DFT results

Formula & Symmetry & System & Method & Calculated Eg^dir [eV] & expt. \\
\hline
monoclinic SnHf₂GeO₈ & Cm, #8 & - & mBJ & 4.336 & - \\
orthorhombic Ga₄P₂AsSb & Pmm2, #25 & - & DFT (PBEsol) & 0.191 & - \\
W2MoS6 & - & sheet, +4.8% uniaxial strain along a shortest lattice vector & HSE03 & 1.987 & - \\
2H-GeC & - & at 1.5 GPa & DFT (PBEsol) & 2.961 & - \\
rhombohedral Al₃In₂P₂As₃ & R3m, #160 & -1.5% biaxial strain in the (11-20) plane, other dimensions held & DFT (PBEsol) & 0.999 & - \\
CsNa5S6 & Amm2 & - & DFT-LDA & 1.397 & - \\
tetragonal TiSrO₃ & P4mm, #99 & - & GW (G0W0@PBE) & 3.763 & TiSrO3 (Pm-3m): smallest direct gap 3.85 eV (spectroscopic ellipsometry at room temperature) \\
2H-CuGaO2 & P63/mmc & - & hybrid DFT (HSE06) & 3.925 & CuGaO2 (Pna21): band gap 1.47 eV (powder, diffuse reflectance absorption edge) \\